Task: estimate the PBEsol result for Cd6S5Te in P3m1 (-2.25% biaxial strain in the (0001) plane).
Answer: average volume per atom 26 Å^3/atom

Task: estimate the PET-MAD-S 1.6 (machine-learned potential) result for Mg3Zn5Te8 in Pmm2 (Pmm2 order with 58% unlike pairs).
Answer: average volume per atom 30 Å^3/atom

Task: estimate the EAM (force field) result for Ni₃Cu₄ in I4/mmm (at 4 GPa).
Answer: average volume per atom 11 Å^3/atom

Task: estimate the rigid-ion Morse (force field) result for MgZnO₂ in R3̄m (+2.4% [0001] uniaxial strain).
Answer: average volume per atom 9 Å^3/atom

Q: What does PBE+D3(BJ) give for β-cristobalite-type germanium dioxide in I4̄2d?
A: The average volume per atom is 16 Å^3/atom.
Measurements on GeO2 (P42/mnm) find a volume of 9.20 Å³/atom (diffraction).

Q: What does PET-OMAD-S (machine-learned potential) give for MgHg₃S₂Te₂ in P3m1?
A: The average volume per atom is 29 Å^3/atom.

Q: What does MACE-MPA-0 (machine-learned potential) give for In₂GaB₂Sb₅ in Imm2?
A: The average volume per atom is 27 Å^3/atom.

Q: What does PET-OMAD-S (machine-learned potential) give for Zn₆WO₈ in Fm3̄m?
A: The average volume per atom is 11 Å^3/atom.